{"formula": "L12 PdCu3", "sg": "Pm-3m", "measured": "a = 3.7 Å (L1_2 (AuCu3 type), composition approximate)", "xc": "r²SCAN", "cell length a [Å]": 3.671}
{"formula": "β-KBiSe2", "measured": "a = 4.264, c = 23.029 Å (298 K, synchrotron powder diffraction)", "xc": "r2SCAN0", "cell length a [Å]": 4.256, "c-axis length [Å]": 23.067}
{"formula": "KV4O10", "sg": "Cmcm", "measured": "a = 3.678, b = 11.612, c = 18.633 Å (diffraction, on the paper's own axes)", "xc": "optB88-vdW", "cell length a [Å]": 3.667, "lattice constant b [Å]": 11.504, "c-axis length [Å]": 18.918}
{"formula": "CsCl-type YIr", "measured": "a = 3.4 Å", "xc": "revTPSS", "cell length a [Å]": 3.396}
{"formula": "L12 TmIn3", "measured": "a = 4.455 Å (diffraction)", "xc": "BLYP", "cell length a [Å]": 4.739}
{"formula": "B2 PdIn", "measured": "a = 3.22 Å (CsCl type)", "xc": "rVV10", "cell length a [Å]": 3.333}
{"formula": "Pt", "sg": "Fm-3m", "measured": "a = 3.923 Å (fcc, 298 K, X-ray diffraction)", "xc": "LAK", "cell length a [Å]": 4.014}
{"formula": "monoclinic Ga4SnSe7", "sg": "Pc", "measured": "a = 7.577, b = 6.666, c = 13.023 Å (293 K, X-ray diffraction, on the paper's own axes)", "xc": "LDA", "cell length a [Å]": 7.482, "lattice constant b [Å]": 6.563, "c-axis length [Å]": 12.854, "beta [°]": 107.30}
{"formula": "wurtzite cadmium(II) sulfide", "measured": "a = 4.135, c = 6.749 Å (wurtzite, 298 K)", "xc": "HSEsol", "cell length a [Å]": 4.122, "c-axis length [Å]": 6.693}
{"formula": "β-Ti3Au", "sg": "Pm-3n", "measured": "a = 5.089 Å (A15)", "xc": "r2SCAN0", "cell length a [Å]": 5.075}
{"formula": "orthorhombic lithium selenogallate", "sg": "Pna21", "measured": "a = 6.832, b = 8.237, c = 6.535 Å (diffraction, on the paper's own axes)", "xc": "rev-vdW-DF2", "cell length a [Å]": 6.908, "lattice constant b [Å]": 8.262, "c-axis length [Å]": 6.617}
{"formula": "orthorhombic iridium sesquisulfide", "sg": "Pbcn", "xc": "r²SCAN", "cell length a [Å]": 8.502, "lattice constant b [Å]": 6.027, "c-axis length [Å]": 6.167}
{"formula": "CdCl2-type nickel dichloride", "measured": "a = 3.48 Å", "xc": "revPBE+D3", "remark": "D3 may have made this false", "cell length a [Å]": 3.449, "c-axis length [Å]": 16.798}
{"formula": "cubic disodium tungstate", "sg": "Fd-3m", "measured": "a = 9.108 Å (spinel)", "xc": "r²SCAN", "cell length a [Å]": 9.114}
{"formula": "orthorhombic Ba2GdInTe5", "sg": "Cmc21", "measured": "a = 4.501, b = 20.064, c = 14.078 Å (153 K, diffraction, on the paper's own axes)", "xc": "vdW-DF-cx", "cell length a [Å]": 4.543, "lattice constant b [Å]": 20.008, "c-axis length [Å]": 13.975}
{"formula": "β-sodium ferrite", "measured": "a = 5.672, b = 7.136, c = 5.377 Å (diffraction, on the paper's own axes)", "xc": "rev-vdW-DF2", "cell length a [Å]": 5.679, "lattice constant b [Å]": 7.026, "c-axis length [Å]": 5.412}
{"formula": "Heusler Ni2TiGa", "sg": "Fm-3m", "measured": "a = 5.88 Å (diffraction)", "xc": "r²SCAN", "cell length a [Å]": 5.844}
{"formula": "helvite (Be3Mn4Si3O12S)", "measured": "a = 8.29 Å (helvite, approximate, natural mineral)", "xc": "revPBE", "cell length a [Å]": 8.375}
{"formula": "3R-zirconium dichloride", "measured": "a = 3.38 Å (3-layer polytype)", "xc": "rev-vdW-DF2", "cell length a [Å]": 3.384, "c-axis length [Å]": 19.357}
{"formula": "defect stannite HgIn2Te4", "measured": "a = 6.186, c = 12.37 Å (defect stannite)", "xc": "r²SCAN", "cell length a [Å]": 6.269, "c-axis length [Å]": 12.834}
{"formula": "hexagonal Cs2W3O9(TeO3)", "sg": "P63", "measured": "a = 7.328, c = 12.408 Å (296 K, diffraction)", "xc": "vdW-DF2", "cell length a [Å]": 7.505, "c-axis length [Å]": 12.847}
{"formula": "orthorhombic YNiSi3", "sg": "Cmmm", "measured": "a = 3.93, b = 21.021, c = 3.96 Å (single crystal, single-crystal X-ray diffraction, on the paper's own axes)", "xc": "revPBE", "cell length a [Å]": 3.958, "lattice constant b [Å]": 21.137, "c-axis length [Å]": 3.984}
{"formula": "AgGaTe2", "sg": "I-42d", "measured": "a = 6.301, c = 11.96 Å (chalcopyrite, 298 K)", "xc": "r2SCAN-L", "cell length a [Å]": 6.407, "c-axis length [Å]": 12.134}
{"formula": "Heusler Co2FeGa", "measured": "a = 5.737 Å (298 K)", "xc": "LDA", "cell length a [Å]": 5.571}